According to r2SCAN meta-GGA, Na3Tl3FeO4 in P63mc, #186 has a maximum local spin moment of 3.910 μB.
At the r2SCAN meta-GGA level, CrSb in P63/mmc, #194 (at the lattice parameters of CrAs) shows a calculated energy band gap of 0.0 eV.
At the GW (G0W0 from LDA) level, tetragonal BaTiO3 in P4mm, #99 (uniaxial strain ∥ [001]: -3%) shows a calculated minimum direct band gap of 3.755 eV. In experiments on unstrained BaTiO3 (P4mm), the smallest direct gap is 3.05 eV (298 K, optical absorption).
At the LAK level, Ge4InBi3Te10 in Pm, #6 shows a calculated energy band gap of 0.3 eV.
According to PW91, GaAlP2 in P-4m2 (+1.2% biaxial strain in the (110) plane) has a strain-induced change in total energy of 2.382 meV/atom and an average in-plane stress (tensile positive) of 1.517 GPa.
At the GW (G0W0 from LDA) level, h-BN in P63/mmc, #194 (under biaxial strain of +2% in the (0001) plane, other dimensions fixed) shows a calculated minimum direct band gap of 4.717 eV. As measured, BN (hexagonal (layered), P63/mmc) has a smallest direct gap of 6.42 eV (film, 300 K, photocurrent excitation spectroscopy).
According to r2SCAN+rVV10, In2GaAsSb2 in P3m1 (remark: without LO-TO splitting) has a highest Γ-point phonon frequency of 216 1/cm.
At the PBE+U level, Pb2NiMoO6 in Fm-3m, #225 shows a calculated energy band gap of 1.6 eV.
According to PW91, B2 NiMn in Pm-3m has a calculated energy band gap of 0.0 eV. Measurements on NiMn (L1_0, P4/mmm) find a band gap of 0 eV (a metal, no gap).
According to DFT (PBE), Al4TiC4 in P-3m1, #164 (ε = +3% along [1-100], all other strain components zero) has a calculated energy band gap of 0.0 eV.
According to DFT (PBE), AgCrZrS4 in P2/m, #10 has a maximum local spin moment of 2.664 μB.
At the DFT (PBEsol) level, Ti2Ni in Fd-3m, #227 (ε = +2.4% along [001], all other strain components zero) shows a density of states within about 0.4 eV of the Fermi energy of 1.485 states/eV per atom, a strain-induced change in total energy of 5.189 meV/atom and a uniaxial stress σ (positive in tension) of 4.808 GPa.
At the SevenNet-l3i5 (machine-learned potential) level, ZrTa8AlC6 in P-6m2, #187 (+1.6% (0001) biaxial strain) shows a strain-induced change in total energy of 6.833 meV/atom and an average in-plane stress (tensile positive) of 5.028 GPa.
At the DFT (PBEsol) level, CaMg2Bi2 in P-3m1, #164 (uniaxial strain ∥ [1-100]: +1%) shows a unit cell dimension a of 4.767 Å, a c of 7.574 Å, a density ρ of 5.681 g cm⁻³, a ⟨dNN⟩ of 2.991 Å, a minimum distance from Mg to its nearest neighbors of 2.920 Å and a distance from Mg to its farthest first-shell neighbor of 2.972 Å. As measured, unstrained CaMg2Bi2 (Al2CaSi2 type, P-3m1) has a density of 5.8 g/cm³ (direct density measurement). As measured, unstrained CaMg2Bi2 (trigonal CaAl2Si2-type, P-3m1) has a = 4.724 Å (300 K, powder XRD).
At the MACE-MPA-0 (machine-learned potential) level, ordered Sn0.25Ge0.25Si0.5O2 in P3m1, #156 shows a lowest optical phonon frequency at Γ (imaginary shown as negative) of -228.7 1/cm.
According to optB88-vdW, HfSSe in P3m1, #156 has a formation enthalpy of -1.6 eV per atom.
At the DFT (PBEsol) level, BaRh2P2 in I4/mmm, #139 shows a density of states within about 0.2 eV of the Fermi energy of 0.645 states/eV per atom.
At the HSE06@PBE level, a two-dimensional crystal of TlGaTe2 shows a calculated energy band gap of 1.3 eV.
At the PET-OMat-S (machine-learned potential) level, In2GaSb3 in Imm2, #44 (uniaxial strain ∥ [100]: +3.6%) shows a strain-induced change in total energy of 6.835 meV/atom and a uniaxial stress σ (positive in tension) of 1.791 GPa.
At the PET-OMat-S (machine-learned potential) level, RuRh in R-3m, #166 (-1.5% (11-20) biaxial strain) shows an average volume per atom of 14 Å3/atom.
At the SCAN level, BaCO3 in Pnma, #62 (remark: doubtful: it includes the strain energy of another functional's geometry) shows a formation enthalpy of -2.5 eV per atom. In experiments on it, the formation enthalpy is -1219 kJ/mol, or -2.527 eV/atom (witherite, 298 K).
According to LAK, LiMgH2 in P4/mmm, #123 has an average volume per atom of 12 Å3/atom.
According to DFT (PBEsol), Sr2Pd5Cd5 in P-6m2, #187 (+1.2% (0001) biaxial strain) has a density of states within about 0.4 eV of the Fermi energy of 0.418 states/eV per atom, a strain-induced change in total energy of 2.436 meV/atom and an average in-plane stress (tensile positive) of 1.495 GPa.
According to DFT-LDA, NaAgNb2O6 in R3, #146 has a formation enthalpy of -2.6 eV per atom.